## Ce3YAu8In4 (R-3m)
r²SCAN results
formation energy per atom: -0.7 eV atom⁻¹

## double perovskite SFRO (I4/m)
r²SCAN results
cell volume per atom: 12 Å³/atom

## AuIn15As16 (I-43m)
HSE06 results
calculated Eg: 0.0 eV

## AuZn5 (P-62m)
r²SCAN results
modulus of elasticity in shear: 55 GPa
elastic modulus: 142 GPa

## Zr3Fe8Al (R3m)
r²SCAN results
maximum local magnetic moment: 2.50 μ_B
Js: 1.01 T
magnitude of the spin polarisation P at the Fermi energy: 11 %
min(E_non-FM) − EFM: 27 meV per magnetic atom

## InSe (indium monoselenide) (Pnnm)
r²SCAN results
ρ_calc: 5.80 g/cm3
E_hull (compound itself excluded from the hull): 36 meV atom⁻¹
cohesive energy (E_coh): 3.11 eV atom⁻¹
experimental value: InSe (phase not stated): density = 5.55 g/cm³

## BaAu2P4 (Fddd)
r²SCAN results
net magnetic moment μ: 0.0 μ_B/atom

## InAs2Se6 (C2/c)
r²SCAN results
ρ_calc: 4.13 g/cm3
E_hull (compound itself excluded from the hull): 88 meV atom⁻¹
cohesive energy (E_coh): 2.77 eV atom⁻¹
total density of states (TDOS) at EF: 0.00 per eV per atom

## Cu7Ge (Fm-3m)
LDA results
B0: 178 GPa

## YTl2 (Cmmm), (151) surface
r²SCAN results
remark: perhaps lowered by a distortion
surface energy per unit area: 0.8 J/m2

## Bi2Ga4O9 (P21212)
r²SCAN results
formation energy per atom: -1.8 eV atom⁻¹

## ErSeI (Pmmn)
r2SCAN+D4 results
B0: 19 GPa

## Y2AgGa (Fm-3m), (110) surface
r²SCAN results
surface energy per unit area: 1.1 J/m2

## perovskite holmium scandate, (121) surface
r²SCAN results
surface energy per unit area: 1.4 J/m2

## NbGeSb (P4/nmm), interstitial Ne
r²SCAN results
binding energy of a single interstitial Ne atom: -5.79 eV
volume change on inserting one Ne atom: 17.5 Å^3
change in total magnetization of the cell upon insertion of one Ne atom: 0.00 μ_B

## MgAl2GeN4 (Pmn21), (110) surface
r²SCAN results
E_vac − E_VBM (semilocal DFT): 5.56 eV
electron affinity χ from a semilocal functional: 1.49 eV

## Zn32Ta15NbO72 (P3)
r²SCAN results
ρ_calc: 7.66 g/cm3
E_hull (compound itself excluded from the hull): 31 meV atom⁻¹
cohesive energy (E_coh): 5.44 eV atom⁻¹

## Ba3P6O6N8 (P-3)
HSE06 results
calculated direct band gap: 6.11 eV
ρ_calc: 4.42 g/cm3
E_hull (compound itself excluded from the hull): -57 meV atom⁻¹

## Tl2Se2S (P21/c)
HSE06 results
calculated direct band gap: 1.04 eV
calculated E_gap with SO coupling: 0.87 eV

## Pd2PbBi (Cm)
r²SCAN results
net magnetic moment μ: 0.0 μ_B/atom

## nevskite (bismuth monoselenide) (P-3m1)
r2SCAN+rVV10 results
net magnetic moment μ: 0.0 μ_B/atom

## Cu2SnTe3 (Cc)
HSE06 results
calculated direct band gap: 0.39 eV

## Tl2Hg3Se4 (C2/c)
HSE06 results
calculated direct band gap: 1.95 eV
calculated E_gap with SO coupling: 1.78 eV
experimental value: optical gap = 1.57 eV (at an unstated temperature)

## Ba24Zr5VO36 (P-1)
r²SCAN results
B0: 83 GPa

## TiWSi (P-62m), (21-31) surface
r²SCAN results
surface energy per unit area: 2.6 J/m2

## PbAuO2 (P-1)
HSE06 results
calculated direct band gap: 1.79 eV

## As2Se6S (C2/m), (100) surface
r2SCAN+D4 results
surface energy per unit area: 0.3 J/m2

## V7Cr (I4/mmm)
PBEsol results
net magnetic moment μ: 0.0 μ_B/atom

## In2Si2O7 (C2/m)
r2SCAN+rVV10 results
cell volume per atom: 12 Å³/atom
experimental value: volume = 11.89 Å³/atom (300 K, diffraction)

## AgCd2AlS4 (I-42m)
r2SCAN+rVV10 results
formation energy per atom: -0.8 eV atom⁻¹

## Y2Ru3Ge5 (Ibam)
r²SCAN results
elongation of the Wulff shape: 1.02
flatness of the equilibrium crystal shape: 1.13
Wulff area fraction of the main facet family: 22 %
Wulff-averaged surface energy: 1.441 J/m2
energy of formation for a particle 5 nanometres in size: -0.480 eV atom⁻¹
particle sphericity from the Wulff construction: 0.96

## ZnAl2Te4 (zinc aluminum telluride) (I-4), (100) surface
band alignment in G0W0 (on r2SCAN's bands) results
remark: about 0.4 eV less on a face of like energy
G₀W₀ ionization energy (IE) of the lowest-energy facet: 7.01 eV
G0W0 electron affinity of the most stable surface: 4.05 eV